Calculated properties

At the r²SCAN level, NaCaBiWO6(221) (Pna2_1) shows a surface formation energy of 0.50 J m⁻².
According to r²SCAN, TlAlO2(110) (Pna2_1) has a surface formation energy of 0.84 J m⁻².
At the r²SCAN+rVV10 level, Li2ZnGe5 (I-42d) shows a volume of 19.2 Å³/atom.
At the r²SCAN level, TaFeSi2(110) (Pbam) shows a work function of 4.41 eV.
According to r²SCAN+rVV10, Pt2Ga3 (R-3m) has a heat of formation of -0.32 eV/atom.
At the r²SCAN level, NiPd5 (P4/nmm) shows a bulk modulus of 187 GPa.
According to r²SCAN, the (10-10) surface of HfCo2 (P63/mmc) has a surface formation energy of 2.41 J m⁻².
At the HSE level, BeSi2CN2 (I-4m2) shows a calculated minimum direct band gap of 3.69 eV, a density ρ of 3.27 g cm⁻³ and a decomposition energy (negative if stable) of 52 meV per atom.
At the r²SCAN level, Ca2RuO4 (dicalcium ruthenate) (Pbam) shows a net magnetic moment μ of 0.00 Bohr magnetons per atom.
According to r²SCAN, BeAl2SiO6 (Cmcm) has a heat of formation of -3.13 eV/atom.
According to r²SCAN, the (101) facet of CoP (cobalt monophosphide) (Pnma) has a work function of 5.40 eV.
At the r²SCAN+rVV10 level, Pb3Hf5Si8O32 (P-4m2) shows a volume of 11.0 Å³/atom.
According to r²SCAN, Ni5Ta4O15 (R-3) has a volume of 11.0 Å³/atom.
According to r²SCAN, Bi16NiPtTi14O56 (C2) has a calculated Eg of 0.88 eV.
At the r²SCAN level, Ta2VCdP2S2(0001) (R-3m) shows a surface formation energy of 0.23 J m⁻².
According to r²SCAN, Ta5Pt2 (I4/mmm) has a calculated Eg of 0.00 eV.
At the r²SCAN+rVV10 level, ordered Mg0.5Cd0.5SnAs2 (I-4) shows an elongation of the Wulff polyhedron of 1.03, a flatness of the crystal's equilibrium form of 1, a Wulff area ratio A_{hkl}/A_total for the dominant form of 33 %, a ⟨γ⟩_Wulff of 0.76 J m⁻², a formation energy of a 5-nanometer particle of -0.127 eV/atom and a Wulff shape sphericity Ψ of 0.96.
At the r²SCAN level, MgIrSi (Pnma) shows a heat of formation of -0.76 eV/atom.
At the r²SCAN level, GeNb6O16 (Cc) shows a bulk modulus of 116 GPa.
In the lab, ZnCN2 (I-42d) shows a band gap of 4.32 eV (indirect gap). According to HSE, ZnCN2 (zinc carbodiimide) (I-4m2) has a calculated Eg of 4.27 eV.
At the r²SCAN level, CrSe2 (chromium diselenide) (P-3m1) shows a heat of formation of -0.64 eV/atom.
At the r²SCAN level, Co3Ni2Ir (Amm2) shows a net magnetic moment μ of 1.32 Bohr magnetons per atom.
At the GGA-PBEsol level, ScWC (Imma) shows a rigidity modulus of 83 GPa and an E of 213 GPa.
At the r²SCAN level, Cs3K3Ge4O(11-20) (P6_3mc) shows a surface formation energy of 0.21 J m⁻².